rhombohedral yttrium scandium aluminum nitride YSc2AlN4 [R3m, rhombohedral] / DFT (r2SCAN) / calculated Eg^dir 1.761 eV
cubic intermetallic MgMn4Sn [F-43m, cubic] / DFT (r2SCAN) / V/N 13.1 Å^3/atom
orthorhombic intermetallic Zr4Nb4Al3Ga [Amm2, orthorhombic] / hybrid DFT (HSE06) / lowest optical phonon frequency at Γ (imaginary shown as negative) 16.26 cm-1
Ga4AlP5 [I-4] / DFT (r2SCAN) (remark: doubtful) / electron band mass 0.33 m0
TaWMo2C4 [P3m1] / hybrid DFT (HSE06) (remark: doubtful: it includes the strain energy of another functional's geometry) / formation energy -0.21 eV atom⁻¹
orthorhombic cesium copper cadmium selenide CsCuCdSe2 [Cmme, orthorhombic] / DFT-PBEsol / lowest optical phonon frequency at Γ (imaginary shown as negative) -42.39 cm-1 / mean clamped-ion dielectric constant 5.766 / orientationally averaged refractive index in the long-wavelength limit 2.401
3R-MoSe2 [R3m], -1% uniaxial strain along [11-20] / GFN1-xTB (tight binding) (remark: doubtful: it relaxed to a cell whose proportions differ from the given one's by over 8%) / calculated energy band gap 1.04 eV; vs experiment: MoSe2 (3-layer polytype, R3m): optical gap = 1.51 eV (nanostructure, 2 layers, photoluminescence)
orthorhombic Fr4BiAsP4 [Fmm2, orthorhombic] / hybrid DFT (HSE06) / mean nearest-neighbour (NN) distance of bismuth for a coordination number of 2 2.580 angstrom
MgFeO4 [Pnc2], on the lattice of MgRuO4 / MACE-MPA-0 (machine-learned potential) / lowest optical phonon frequency at Γ (imaginary shown as negative) 111.0 cm-1
tetragonal intermetallic RuPt2Au [P4/mmm, tetragonal] / DFT (r2SCAN) / formation energy 0.04 eV atom⁻¹
AsSbSeTe2 [C2/m] / rVV10 / V/N 30.1 Å^3/atom
tetragonal intermetallic Hf3Zn2In [P4/mmm, tetragonal], -0.5% uniaxial strain along [001] / hybrid DFT (HSE06) / lowest optical phonon frequency at Γ (imaginary shown as negative) 60.88 cm-1
monoclinic Bi2Sb2SeSTe4 [P2/m, monoclinic] / PET-OMat-S+D3(BJ) (machine-learned potential) / bulk elastic modulus 35 GPa
tetragonal intermetallic Zr2TiCu [P4/mmm, tetragonal], +2% biaxial strain in the (100) plane / hybrid DFT (HSE06) / lowest optical phonon frequency at Γ (imaginary shown as negative) 113.4 cm-1
orthorhombic BFCl2 [Cmcm, orthorhombic], at 1.5 GPa / HSE06+D3 / calculated Eg^dir 6.813 eV
tetragonal gold cobalt phosphide AuCoP [P4/nmm, tetragonal] / LDA (VWN) / density of states within about 0.2 eV of the Fermi energy 0.826 states/eV per atom
monoclinic indium aluminum gallium nitride InAl3Ga2N6 [Cm, monoclinic], +3% biaxial strain in the (001) plane / hybrid DFT (HSE06) / calculated Eg^dir 3.272 eV
Cd2HfO4 [C2/m] / hybrid DFT (HSE06) (remark: doubtful: two programs disagree under PBEsol; without LO-TO splitting) / ω_max(Γ) 691 cm-1
orthorhombic Cu6SnWSe4S4 [Imm2, orthorhombic], +2.4% biaxial strain in the (010) plane, other dimensions held / r2SCAN+SOC / calculated energy band gap 0.42 eV
vulcanite copper monotelluride, +4.5% biaxial strain in the (001) plane / optB88-vdW (remark: doubtful) / strain energy per atom 14.01 meV atom⁻¹
tetragonal intermetallic TiCrRu2Ir4 [P4/mmm, tetragonal] / DFT (LDA) (remark: doubtful: it includes the strain energy of another functional's geometry) / mixing energy relative to TiCrIr6 and TiCrRu6 in the P4/mmm structure -41.41 meV atom⁻¹
trigonal Cd8S5Te3 [P3m1, trigonal] / DFT (r2SCAN) / formation energy -0.69 eV atom⁻¹
rhombohedral sodium indium sulfide NaInS2 [R-3m, rhombohedral] / DFT-PBEsol / formation energy -0.91 eV atom⁻¹
monoclinic Y4S5Te [C2/m, monoclinic] / PET-OMAD-S (machine-learned potential) / lowest optical phonon frequency at Γ (imaginary shown as negative) 60.74 cm-1
monoclinic Na2S5 (sodium pentasulfide) [C2/m, monoclinic] / DFT-PBEsol / bulk elastic modulus 29 GPa
monoclinic NaCd2AlSe3S [Cm, monoclinic] / DFT (r2SCAN) / V/N 26.6 Å^3/atom
rhombohedral CdHgSSe [R3m, rhombohedral] / DFT (r2SCAN) / formation energy -0.50 eV atom⁻¹
MgPbHg2S4 [Cm], on the lattice of MgCdHg2S4 / HISS / calculated Eg^dir 2.323 eV
orthorhombic BaSi6N8O [Imm2, orthorhombic] / hybrid DFT (HSE06) / calculated energy band gap 5.56 eV
tetragonal Cu2ZnSnS4 (CZTS) [I-4, tetragonal], +2.4% biaxial strain in the (001) plane / DFT (r2SCAN) / ε⊥ (normal to the (001) plane) -3.009 %
orthorhombic intermetallic Ti5Cu [Cmmm, orthorhombic] / DFT (r2SCAN) / V/N 16.2 Å^3/atom
Be2SnGeP4 [I-4], -1.5% biaxial strain in the (001) plane / PBEsol+D3 / calculated Eg^dir 1.139 eV